Calculated properties

| compound | space group | case | method | remark | result | experiment |
|---|---|---|---|---|---|---|
| CoAl2B6 | R-3m, no. 166 | - | PBEsol | - | ΔEf 0.0 eV/atom | - |
| ordered PtS0.5Te0.5 | - | two-dimensional crystal | PBE+SOC | doubtful | work function Φ 4.5 eV | - |
| delta-HfN | - | +2.4% (111) biaxial strain | PET-OMat-S (machine-learned potential) | - | volume 12 Å³/atom | unstrained HfN (Fm-3m): volume = 11.53 Å³/atom (diffraction) |
| AuCu3Sn4 | C2 | - | PET-MAD-S 1.6 (machine-learned potential) | without LO-TO splitting | ω_max(Γ) 231 1/cm | - |
| HfNbNO3 | P21, no. 4 | - | r2SCAN | doubtful | effective mass of electrons 1.92 m₀ | - |
| LaNiAl3 | I4mm | - | PBE | - | elastic constant C33 132.3 GPa; elastic constant C44 50.98 GPa; free-carrier plasma energy averaged over all directions 4.294 eV; ħω_p,ab 4.397 eV; intraband plasma energy for polarisation parallel to the c axis 4.080 eV; (ρλ)_avg over directions 13.71 10⁻¹⁶ Ω m² | - |
| Mg2CdSnO4 | P4mm, no. 99 | - | MACE-MPA-0 (machine-learned potential) | without LO-TO splitting | ω_max(Γ) 598 1/cm | - |
| AlTaCl8 | P2, no. 3 | - | PBE+D3(BJ) | - | average Al-site bond length (4 nearest neighbors) 2.179 Å | - |
| Cs4Cu3NiF12 | Im-3m, no. 229 | - | r2SCAN | - | total magnetic moment per atom 0.1 μB/atom | - |
| AgVSi2O6 | C2/c, no. 15 | - | r2SCAN | - | highest spin magnetic moment among all atomic sites 1.860 Bohr magnetons | - |
| ordered Ga0.5Al0.5P | Cm, no. 8 | uniaxial strain ε = +2.4% along [010] | SevenNet-l3i5 (machine-learned potential) | - | energy difference ΔE with respect to the unstrained lattice 4.022 meV per atom; uniaxial stress (tension positive) 2.571 GPa | - |
| wurtzite InP | P63mc, no. 186 | - | PBE | - | hole effective mass mh* harmonically averaged over directions 0.126 m₀; GH 30.82 GPa; Young's modulus E in the Hill approximation 78.83 GPa; elastic constant C11 104.0 GPa; elastic constant C12 42.23 GPa | InP (F-43m): shear modulus = 34 GPa, Young's modulus = 86 GPa; InP (P63mc): hole mass = 0.25 m_e (nanostructure, in the basal plane, magneto-photoluminescence up to 29 T) |
| Hf3ZrS5Se3 | Pm | +4.5% uniaxial strain along [100] | HSE06 | - | computed Eg 1.2 eV | - |
| MgZnSe2 | P3m1 | +1.6% biaxial strain in the (0001) plane | r2SCAN | - | computed min. direct gap 1.964 eV | - |
| YBO3 | Pm-3m, no. 221 | - | r2SCAN | - | ΔEf -2.5 eV/atom | - |
| HfWO4 | Pmn21, no. 31 | +2.4% (001) biaxial strain | PET-OMat-S (machine-learned potential) | doubtful: it relaxed to a cell whose proportions differ from the given one's by over 8% | energy difference ΔE with respect to the unstrained lattice 11.72 meV per atom; mean in-plane stress (negative in compression) 6.253 GPa | - |
| Bi2SbTe3 | P-3m1 | - | rev-vdW-DF2 | doubtful | electronic DOS in a window of about ±0.2 eV centered on the Fermi energy 0.688 states/eV per atom | - |
| CGeSi4 | Imm2, no. 44 | - | GFN1-xTB (tight binding) | - | volume 18 Å³/atom | - |
| Li2TaNbO6 | R3 | +1.6% uniaxial strain along [11-20] | PBEsol | - | c 13.74 Å; theoretical density 6.005 g/cm³; mean nearest-neighbour distance 1.934 Å; minimum first-shell distance around Li 2.046 Å; largest Li–ligand distance in the first coordination shell 2.310 Å; strain averaged over the two transverse directions -0.319 % | - |
| ordered CdSe0.5Te0.5 | P3m1, no. 156 | - | PBE+D3(BJ) | doubtful: it includes the strain energy of another functional's geometry | ΔEf -0.4 eV/atom | - |
| CsKCdSe2 | P-4m2, no. 115 | - | MACE-MPA-0 (machine-learned potential) | - | volume 38 Å³/atom | - |
| InAl2B2N5 | R3m | - | PBEsol | - | lowest optical phonon frequency at Γ (imaginary shown as negative) 72.60 1/cm | - |
| NiCoB2 | I-4m2, no. 119 | - | PET-OMat-S (machine-learned potential) | without LO-TO splitting | ω_max(Γ) 741 1/cm | - |
| ordered Ge0.25Si0.75 | P3m1, no. 156 | -2.4% (0001) biaxial strain | Tersoff (force field) | without LO-TO splitting | ω_max(Γ) 547 1/cm | Ge0.25Si0.75 (diamond-type random alloy, Fd-3m): highest zone-centre phonon = 502 cm⁻¹ (film, 300 K, Raman scattering) |